First-principles data

Compound; Space group; System; lab value; Theory; Remark; Computed electronic band gap [eV]
monoclinic TaGaOCl4; C2, #5; -; -; DFT (LDA); -; 1.75
Rb2ThAu2Se4; C2/m; on the lattice of Rb2ThAu2Te4; -; DFT-HSE06; -; 1.82
pyrite-type GeN2; Pa-3; -; -; DD-r2SCANH; -; 4.09
Hf3S2SeTe3; R3; -; -; HSE06+D3(BJ); doubtful: the gap is so narrow that the bands may be crossed or inverted; 0.07
tetragonal Ag2ZnPbS4; I-4, #82; -; -; r2SCAN50; -; 3.05
TaPd; P4/nmm; +3% biaxial strain in the (001) plane; -; HISS; -; 0.00
ZnInAlS4; I-4; on the lattice of ZnGaAlS4; -; HISS; -; 4.04
Ga3BiSe4Te2; Cm; on the lattice of BiSb3Se4Te2; -; r2SCAN0; -; 1.19
hexagonal delafossite ScCuO2; -; -1% uniaxial strain parallel to [0001]; unstrained ScCuO2 (phase not stated): optical gap = 3.3 eV; DD-r2SCANH; -; 4.09
tetragonal ordered TiZrGe0.5Si0.5; P4mm, #99; -; -; HISS; -; 0.00
tetragonal cadmium silicon phosphide; I-42d, #122; -; band gap = 2.2 eV; DFT-HSE06; -; 2.03
trigonal Ti3Ta3C4Si2; P3m1, #156; -; -; DFT-HSE06; -; 0.00